DFT results

crystal  symmetry  system  theory  remark  result  observed
chalcopyrite AgGaTe₂  -  -2.25% strain along [110], no Poisson relaxation  r²SCAN  -  energy relative to the unstrained cell 3.788 meV/atom; uniaxial stress, positive in tension -1.783 GPa  -
orthorhombic GaNbO₄  P2₁2₁2  -  MS1  -  theoretical band gap 2.62 eV  -
Ti3Co  P63/mmc  on the lattice of Ti3Ga  r²SCAN  -  density of states within about 0.2 eV of the Fermi level 1.631 states/eV per atom  -
cubic VAl₃  Pm-3m  under an applied pressure of 12 GPa  r²SCAN  -  volume 13.4 Å³/atom  -
rhombohedral In₄AlPAs₄  R3m  -  PBEsol0  -  theoretical band gap 1.59 eV  -
cubic TiHf₂V  F-43m  -  GGA-PBEsol  without LO-TO splitting  highest zone-center phonon frequency 184 cm-1  -
rhombohedral BiAlPAs  R3m  -  GGA-PBEsol  -  volume 26.9 Å³/atom  -
In4GaP4Bi  Imm2  -  GFN1-xTB (tight binding)  without LO-TO splitting  highest zone-center phonon frequency 337 cm-1  -
orthorhombic Si₅C  Imm2  under an applied pressure of 4.5 GPa  r²SCAN  -  volume 15.8 Å³/atom  -
rhombohedral Na₂LiRhCl₆  R3  +1.6% strain along [0001], no Poisson relaxation  r²SCAN  without LO-TO splitting  highest zone-center phonon frequency 322 cm-1  -
hexagonal BaZnOPo  P6₃mc  -  GGA-PBEsol  -  mean electron effective mass 0.10 m_e  -
tetragonal AgAl₃  P4/nmm  -  PET-OMat-S (machine-learned potential)  -  volume 16.7 Å³/atom  -
trigonal Ga₅AlPN₅  P3m1  -  r²SCAN  -  density of states within about 0.4 eV of the Fermi level 0.039 states/eV per atom  -
monoclinic Ag₂BiAsO₆  C2  [100] axis strained uniaxially by +2.4%  GGA-PBEsol  without LO-TO splitting  highest zone-center phonon frequency 606 cm-1  -
La3FeO  Pm-3m  -  GGA-PBEsol  -  net magnetic moment 0.54 μB/atom  -
orthorhombic SrCaRh₄Sn₄  Cmmm  [001] axis strained uniaxially by +3%  r²SCAN  -  lattice constant a 6.209 Å; lattice constant b 11.26 Å; lattice constant c 6.419 Å; density 7.505 g/cm³; mean distance to the nearest neighbour 2.767 Å; shortest distance from Sn to its first shell of neighbours 2.598 Å  -
orthorhombic CaInAuAl  Cmc2₁  -  rev-vdW-DF2  -  theoretical band gap 0.00 eV  -
monoclinic ordered Zr₀.₅Ti₀.₅Se₂  P2/m  (100) in-plane biaxial strain of -1.5%  vdW-DF2  -  volume 26.3 Å³/atom  unstrained Zr0.5Ti0.5Se2 (P2/m): volume = 23.13 Å³/atom (diffraction)
orthorhombic Ca₂ZrO₄  Pbam  -  r2SCAN+D3(BJ)-ATM  -  static dielectric constant 17.9  -
rhombohedral Rb₂PbSe₂O₈  R-3m  -  GGA-PBEsol  -  bulk modulus 39 GPa  -
MnP-type PtGe  -  (001) in-plane biaxial strain of +3%  HSE12s  -  density of states within about 0.2 eV of the Fermi level 0.205 states/eV per atom; energy relative to the unstrained cell 21.42 meV/atom; mean in-plane stress, positive in tension 6.600 GPa  -
rhombohedral NaYIn₂Br₆  R3  -  GGA-PBEsol  -  theoretical band gap 3.16 eV  -
cubic Eu₂FeH₆  Fm-3m  (001) in-plane biaxial strain of -1%  MACE-MPA-0 (machine-learned potential)  -  volume 10.4 Å³/atom  -
monoclinic Y₅Pb₂O₁₂  C2/m  -  MACE-MPA-0 (machine-learned potential)  -  shear modulus (Hill average) 48.45 GPa; Young's modulus (Hill average) 129.5 GPa; Poisson's ratio (Hill average) 0.336; longitudinal speed of sound in a polycrystal 5.623 km/s; transverse speed of sound in a polycrystal 2.794 km/s; elastic Debye temperature 380.2 K  -
tetragonal HfSnO₄  P-42₁m  -  GGA-PBEsol  without LO-TO splitting  highest zone-center phonon frequency 762 cm-1  -
monoclinic La₂Lu₂S₄TeSe  C2  -  r2SCAN+D4+SOC  doubtful: the cell and its end members may not have kept one structure  energy of mixing from Lu4S4TeSe and La4S4TeSe in the C2/m structure 31.24 meV/atom  -
trigonal Zn₆SSe₂Te₃  P3m1  -  PET-OMAD-S (machine-learned potential)  -  elastic constant C44 21.13 GPa; Poisson's ratio (Hill average) 0.303; longitudinal speed of sound in a polycrystal 4.065 km/s; transverse speed of sound in a polycrystal 2.160 km/s; elastic Debye temperature 247.0 K  -
tetragonal Mg₃IrAu₂  P4/mmm  -  HSE  doubtful: it includes the strain energy of another functional's geometry  formation energy -0.53 eV/atom  -
rhombohedral CaSc₂HfO₆  R-3  -  G0W0+BSE  -  binding energy of the lowest direct exciton 0.881 eV; energy of the lowest bright exciton 5.890 eV; refractive index at 589 nm with excitons 1.972  -
trigonal RbPtO₆I  P312  -  SevenNet-0 (machine-learned potential)  without LO-TO splitting  highest zone-center phonon frequency 605 cm-1  -
tetragonal MgGa₂Se₄  I-42m  -  HSE  -  theoretical smallest direct gap 2.199 eV  MgGa2Se4 (defect chalcopyrite-like, tetragonal, I-4): band gap = 2.96 eV (powder, 300 K, UV-Vis-NIR diffuse reflectance)
BaSr3Mg2Sb2As2  Cm  -  r²SCAN  -  density 4.278 g/cm³; mean distance to the nearest neighbour 2.931 Å; lattice constant a 17.10 Å; lattice constant b 4.589 Å; lattice constant c 8.333 Å; β of the conventional cell 90.74 °  -